{"formula": "alpha-cristobalite SiO2", "sg": "P43212", "xc": "PET-MAD-S 1.6 (machine-learned potential)", "volume [Å³/atom]": 14.4, "lab value": "volume = 14.35 Å³/atom (diffraction)"}
{"formula": "InGaAl2N4", "sg": "I-42m", "xc": "PBE+D3(BJ)", "volume [Å³/atom]": 11.9}
{"formula": "AlGa3P4", "sg": "R3m", "xc": "PET-OMat-S (machine-learned potential)", "volume [Å³/atom]": 20.9}
{"formula": "Ni2Ir4Fe3Si3", "sg": "P-3m1", "xc": "DFT (PBE)", "volume [Å³/atom]": 12.7}